| compound | symmetry | system | method | remark | result | experiment |
|---|---|---|---|---|---|---|
| Zr6CoIn2 intermetallic | P-62m, No. 189 | magnesium on the indium site (Mg_In), 25% Mg | DFT-PBEsol | - | electronic DOS in a window of about ±0.4 eV centered on the Fermi energy 1.131 states/eV per atom | - |
| BaAu2 intermetallic | I41/amd, No. 141 | (110)-oriented surface, 7.8 Å film | DFT-r2SCAN | - | calculated band gap 0.00 eV | - |
| FeF2 (ferrous fluoride) | C2/m, No. 12 | - | DFT-r2SCAN | not the ground state | electronic DOS in a window of about ±0.2 eV centered on the Fermi energy 0.450 states/eV per atom; spin polarization near E_F -100 %; largest single-site spin moment (m_max) 3.728 μB | FeF2 (rutile, P42/mnm): ordered moment = 3.93 μB (single crystal, for Fe, high-energy nonresonant magnetic x-ray diffraction) |
| Cu2In2S3Te | C2, No. 5 | iodine on the sulfur site (I_S) (site 1 of 2), 16.7% I | DFT-PBEsol | - | calculated energy gap between occupied and unoccupied states 0.000 eV | - |
| Nb6WRh intermetallic | I4/mmm, No. 139 | - | DFT-r2SCAN | - | mean atomic volume 17.2 A^3/atom | - |
| Li3AlGa2S6 | Cm | - | DFT-PBEsol | doubtful | conduction-band effective mass 0.38 m_e | - |
| CaCu2In intermetallic | Pmma, No. 51 | - | r2SCAN+D4 | - | mean atomic volume 18.8 A^3/atom | - |
| Sc4Pt2NiZn intermetallic | R-3m, No. 166 | tantalum on the scandium site (Ta_Sc) (14-fold site), 1 in 16 | HISS | - | electronic DOS in a window of about ±0.4 eV centered on the Fermi energy 0.453 states/eV per atom | - |
| MgV2Rh3 intermetallic | P4/mmm, No. 123 | (110)-oriented surface, 8.0 Å film | DFT-r2SCAN | doubtful | electronic DOS in a window of about ±0.2 eV centered on the Fermi energy 0.886 states/eV per atom | - |
| Ga3Al4N7 (gallium aluminum nitride) | C2/m, No. 12 | germanium on the aluminum site (Ge_Al) (site 2 of 2), 1 in 16 | DFT-HSE06 | doubtful: it includes the strain energy of another functional's geometry | substitutional energy 5.54 eV | - |
| MoRuCoAl9 intermetallic | P1, No. 1 | neutral antisite molybdenum on the aluminum sublattice (Mo_Al) (site 3 of 5), 36-atom cell, from the pure elements | DFT-PBEsol | - | E_form 0.42 eV | - |
| NbPd14Ag intermetallic | P4/mmm, No. 123 | iron on the palladium site (Fe_Pd) (site 1 of 5), 1 in 28 | DFT (LDA) | - | electronic DOS in a window of about ±0.4 eV centered on the Fermi energy 1.060 states/eV per atom; spin polarization near E_F -5.45 %; net μ_spin per cell 4.43 μB; largest single-site spin moment (m_max) 3.196 μB | - |
| In7AlAs5Sb3 | Pm, No. 6 | germanium on the antimony site (Ge_Sb) (site 1 of 3), 1 in 6 | DFT-r2SCAN | - | calculated energy gap between occupied and unoccupied states 0.000 eV | - |
| Ni8In2Bi intermetallic | P4/mmm, No. 123 | neutral antisite nickel on the indium sublattice (Ni_In), 44-atom cell, from the pure elements | DFT-PBEsol | - | E_form 0.81 eV | - |
| CdZn6Se7 (cadmium zinc selenide) | R3m, No. 160 | neutral interstitial oxygen atom (O_i), 42-atom cell | DFT-r2SCAN | - | maximum host-atom displacement 0.493 angstrom | - |
| VIrO5 (vanadium iridium oxide) | C2/c, No. 15 | neutral iridium-site vacancy (v_Ir), 28-atom cell, from the pure elements | DFT-HSE06 | doubtful: it includes the strain energy of another functional's geometry | E_form 6.76 eV | - |
| In4S3Se3(100) slab | C2, No. 5 | 4.9 Å film | DFT-HSE06 | - | mean nearest-neighbour distance 2.581 angstrom; film thickness (nucleus to nucleus) 3.493 angstrom; minimum nearest-neighbour distance 2.517 angstrom | - |
| TaPtZn2 intermetallic | P4mm, No. 99 | - | DFT-PBEsol | - | lowest ω_opt(Γ) (< 0 if imaginary) 105.1 cm^-1 | - |
| Al4NAs3 | C2 | neutral H interstitial, 48-atom cell | DFT-PBEsol | - | electronic DOS in a window of about ±0.4 eV centered on the Fermi energy 0.151 states/eV per atom | - |
| MgPd2As (magnesium palladium arsenide) | Cmcm, No. 63 | - | DFT-r2SCAN | - | mean atomic volume 16.4 A^3/atom | - |
| W3Mo5 intermetallic | Im-3m, No. 229 | neutral molybdenum-site vacancy (V_Mo) (next to 2 Mo and 6 W), 32-atom cell | DFT-PBEsol | - | electronic DOS in a window of about ±0.4 eV centered on the Fermi energy 0.545 states/eV per atom | - |
| Nb2Ir9Rh intermetallic | P4/mmm, No. 123 | - | PET-OMat-S (machine-learned potential) | - | formation energy from the elements -0.37 eV per atom | - |
| Mg6ZnGa | C2/m | neutral B interstitial, 32-atom cell | DFT-r2SCAN | - | electronic DOS in a window of about ±0.4 eV centered on the Fermi energy 0.347 states/eV per atom | - |
| Nb3In intermetallic | Pm-3n, No. 223 | manganese on the indium site (Mn_In), 1 in 8 | DFT-r2SCAN | doubtful: a missing or small moment may come from starting with too little spin, or none | substitutional energy 0.56 eV | - |